Calculated properties

r2SCAN+D4 predicts that a neutral Ag vacancy defect in Ag2 Cu1 Fr1 Se2 [C2/m, #12] (24-atom simulation cell, with respect to the elemental phases) has an E_form of 1.16 eV.

DFT-PBEsol gives Pd2 Zn5 [P4/mbm, #127] (remark: without LO-TO splitting) an ω_max(Γ) of 237 cm-1.

HSE12 predicts that a (110) film of Mg4ZnGa (about 12 Å thick) has a WF of 3.88 eV.

r2SCAN+D3(BJ)+SOC predicts that a neutral La vacancy defect in Ag4 La1 Mg5 [P4/mmm, #123] (calculated in a cell of 40 atoms) has a N(E) within ~0.4 eV of EF of 0.375 states/eV per atom.

PET-OMat-S (machine-learned potential) gives Os3 Ru1 Ta12 [I4/mmm, #139] a bulk modulus B0 of 230 GPa.

DFT (LDA) gives Fe2 La3 N3 P2 [I4/mmm, #139] a N(E) within ~0.2 eV of EF of 0.402 states/eV per atom.

MACE-MPA-0 (machine-learned potential) gives a neutral Ga-on-In antisite (site 1 of 2) in Ga1 In2 N5 Sc2 [R3m, #160] (30-atom simulation cell, with respect to the elemental phases) an E_form of -0.57 eV.

GAM predicts that Hf5 Ru6 Zr1 [Cmmm, #65] has a N(E) within ~0.4 eV of EF of 0.268 states/eV per atom.

optB88-vdW gives a Li substitutional on Au (9-fold site) in Au3 Ba1 Si1 [I4mm, #107] (1 out of 15) a N(E) within ~0.4 eV of EF of 0.385 states/eV per atom.

DFT-r2SCAN gives a (112̄0)-oriented surface of Co1 Pt2 Rh1 [R3̄m, #166] (film thickness 8.1 Å) a calculated bandgap of 0.00 eV.

DFT-HSE06 predicts that a (100)-oriented surface of N2 O1 Ta1 Y1 [Pnma, #62] (film thickness 8.5 Å) has a calculated minimum direct energy gap of 2.646 eV. In the lab, bulk N2 O1 Ta1 Y1 (alloy, Pnma) shows a band gap of 2.1 eV (diffuse reflectance).

PET-MAD-S 1.6 (machine-learned potential) gives a (110)-oriented surface of Cu1 Hf4 Pd1 [P4/mmm, #123] (film thickness 9.0 Å) a specific surface energy of 2.03 J/m^2.

DFT-r2SCAN predicts that a (112̄0)-oriented surface of As2 Cr1 La1 [R3̄m, #166] (film thickness 4.0 Å) has a calculated bandgap of 0.00 eV.

AM05 gives Mn3 Ni2 [P4/mmm, #123] a N(E) within ~0.2 eV of EF of 0.933 states/eV per atom, an electron spin polarization in an energy window around EF of -30.75 % and a maximum local spin moment of 3.541 μB.

DFT-r2SCAN gives a (112̄0)-oriented surface of beta-USi₂ (film thickness 4.0 Å) a net magnetization of 0.73 μ_B/atom.

DFT-PBEsol predicts that the (110) surface of RuCo2Al3 [P4/mmm] (4.1 Å film) has a WF of 4.76 eV.